{"formula": "HfSnSiO6", "sg": "P2", "xc": "GGA-PBEsol", "volume [A^3/atom]": 19.9}
{"formula": "ruthenium vanadium oxide (RuVO4)", "sg": "Cmmm", "xc": "SevenNet-0 (machine-learned potential)", "remark": "doubtful: it relaxed to a cell whose proportions differ from the given one's by over 8%", "volume [A^3/atom]": 10.6}
{"formula": "dirhodium trisulfide", "sg": "R-3c", "case": "at 1.5 GPa", "xc": "r²SCAN", "volume [A^3/atom]": 16.2, "experimental value": "Rh2S3 (Pbcn) at ambient pressure: volume = 15.54 Å³/atom (diffraction)"}
{"formula": "Fe-Co-Ni compound Fe5Co4Ni", "sg": "P4/mmm", "xc": "DFT-LDA", "volume [A^3/atom]": 10.6}
{"formula": "Sr-Ga-Al compound Sr2Ga3Al5", "sg": "P2", "case": "at 3 GPa", "xc": "PET-OMat-S (machine-learned potential)", "volume [A^3/atom]": 20.9}
{"formula": "InNaClI", "sg": "R3m", "case": "at 2 GPa", "xc": "PET-OMat-S (machine-learned potential)", "volume [A^3/atom]": 30.4}
{"formula": "Ga3Al2Sb5", "sg": "R3m", "case": "+3% uniaxial strain along [1-100]", "xc": "GGA-PBEsol", "volume [A^3/atom]": 29.3}
{"formula": "W-Nb compound WNb", "sg": "Imma", "xc": "PET-OMat-S (machine-learned potential)", "volume [A^3/atom]": 17.1}
{"formula": "Ni4SiGe3", "sg": "Cm", "xc": "GGA-PBEsol", "volume [A^3/atom]": 12.8}
{"formula": "hafnium molybdenum oxide (HfMoO5)", "sg": "C2", "xc": "GGA-PBEsol", "volume [A^3/atom]": 12.1}
{"formula": "Ge4SSe3", "sg": "Pm", "xc": "rev-vdW-DF2", "volume [A^3/atom]": 22.8}
{"formula": "Al2Ga4P5Sb", "sg": "Cm", "case": "under biaxial strain of -1.6% in the (010) plane", "xc": "GFN1-xTB (tight binding)", "volume [A^3/atom]": 22.3}
{"formula": "palladium thiophosphate", "sg": "P-3m1", "xc": "PBE+D3(BJ)", "volume [A^3/atom]": 22.3, "experimental value": "volume = 22.54 Å³/atom (diffraction)"}
{"formula": "Mg-Au-In compound Mg2AuIn", "sg": "Pmm2", "case": "under biaxial strain of -1% in the (010) plane", "xc": "PET-OMat-S (machine-learned potential)", "volume [A^3/atom]": 20.7}
{"formula": "cubic perovskite rubidium magnesium trifluoride", "xc": "GGA-PBE", "volume [A^3/atom]": 14.1}
{"formula": "titanium hafnium oxide (TiHfO4)", "sg": "Pmma", "xc": "GGA-PBE", "volume [A^3/atom]": 27.4}